{"compound": "SnMgO2", "space_group": "P4mm, no. 99", "method": "rev-vdW-DF2", "volume [Å³ per atom]": 18.0}
{"compound": "FeSb2S4", "space_group": "Pnma", "system": "at 9 GPa", "method": "PBEsol", "remark": "doubtful", "volume [Å³ per atom]": 17.0, "experiment": "FeSb2S4 (Pnma) at ambient pressure: volume = 21.77 Å³/atom (diffraction)"}
{"compound": "TiSiO4", "space_group": "I41md", "system": "-0.75% biaxial strain in the (100) plane", "method": "rigid-ion Morse (force field)", "volume [Å³ per atom]": 9.3}
{"compound": "TaNbAsP", "space_group": "Imm2", "method": "MACE-MPA-0 (machine-learned potential)", "volume [Å³ per atom]": 16.5}
{"compound": "trigonal Se", "space_group": "P3221, no. 154", "method": "PBEsol", "volume [Å³ per atom]": 24.0, "experiment": "volume = 27.26 Å³/atom (diffraction)"}
{"compound": "AsSbSTe2", "space_group": "R3m, no. 160", "system": "4 GPa", "method": "PBE+D3(BJ)", "volume [Å³ per atom]": 24.6}
{"compound": "ordered MoS1.5Te0.5", "space_group": "P3m1, no. 156", "method": "rev-vdW-DF2", "volume [Å³ per atom]": 19.5}
{"compound": "CaB2CrO6", "space_group": "R-3, no. 148", "method": "PBE", "volume [Å³ per atom]": 10.4}
{"compound": "Pt2GeSi2", "space_group": "I4/mmm, no. 139", "method": "PBEsol", "volume [Å³ per atom]": 16.2}
{"compound": "Pb3MgO4", "space_group": "I4mm, no. 107", "method": "LDA", "volume [Å³ per atom]": 18.0}
{"compound": "AgCuN", "space_group": "P63/mmc", "method": "PBE", "volume [Å³ per atom]": 13.3}
{"compound": "SnGe3O8", "space_group": "P2", "method": "PET-OMat-S (machine-learned potential)", "volume [Å³ per atom]": 10.2}